MnCo2CuN in P4/mmm by PET-OMat-S (machine-learned potential) => isotropic shear modulus μ (Hill approximation) 89.19 GPa, E_VRH 219.2 GPa, elastic constant C11 316.6 GPa, elastic constant C12 84.27 GPa, elastic constant C13 40.53 GPa, elastic constant C33 262.0 GPa
MgZn4S2Se3 in R3m by r2SCAN+D4 => direction-averaged optical dielectric constant 5.589, zero-frequency electronic refractive index (directional average) 2.364, birefringence (n_e − n_o) -0.049
InSn3C3N in Pm by SevenNet-0 (machine-learned potential) => isotropic shear modulus μ (Hill approximation) 63.21 GPa, E_VRH 165.5 GPa, Voigt-Reuss-Hill Poisson ratio ν_VRH 0.309, empirically estimated Vickers hardness 9.544 GPa, polycrystalline P-wave velocity 5.870 km s⁻¹, shear sound speed (polycrystalline) 3.086 km s⁻¹
MgAl2Se4 in I-42m by DFT (LDA) (remark: without LO-TO splitting) => top zone-centre optical mode 416 cm^-1
BaZrV2O8 in P-3m1 by PBEsol+U (remark: without LO-TO splitting) => top zone-centre optical mode 965 cm^-1
SnGe3 in P-4m2 by DFT-r2SCAN (remark: metallic, and in good metals electrons carry most of the heat; the lattice part leaves out scattering by electrons, so may be too high) => lowest ω_opt(Γ) (< 0 if imaginary) 66.70 cm^-1, κ_l,avg (300 K) 30.46 W/(m·K), phonon thermal conductivity κ_ph in the plane normal to c at 300 K 31.05 W/(m·K), κ_ph ∥ c at 300 K 29.28 W/(m·K), isotopically pure lattice thermal conductivity κ_pure at 300 K, averaged over x, y and z 33.42 W/(m·K)
YAgNiB2C in I-4m2 by SevenNet-l3i5 (machine-learned potential) (remark: without LO-TO splitting) => top zone-centre optical mode 1400 cm^-1
RbCrF6 in R-3, -2.4% biaxial strain in the (0001) plane by DFT-r2SCAN (remark: without LO-TO splitting) => top zone-centre optical mode 665 cm^-1
Al5PSb4 in R3m by DFT-r2SCAN => ΔH_f -0.29 eV atom⁻¹
NaLi7O4 in Imm2 by DFT-HSE06 => calculated VBM–CBM gap 4.58 eV
BaAuZnGe2 in I4mm by DFT (LDA) => near-Fermi-level density of states (DOS, window half-width ≈ 0.2 eV) 0.319 states/eV per atom
3R-MoSe2 in R3m, +1.5% uniaxial strain along [1-100], other dimensions held by GFN1-xTB (tight binding) (remark: without LO-TO splitting) => top zone-centre optical mode 287 cm^-1 [experiment: MoSe2 (monolayer, P63/mmc): highest zone-centre phonon 355.1 cm⁻¹ (monolayer, 4 K, near-resonant Raman)]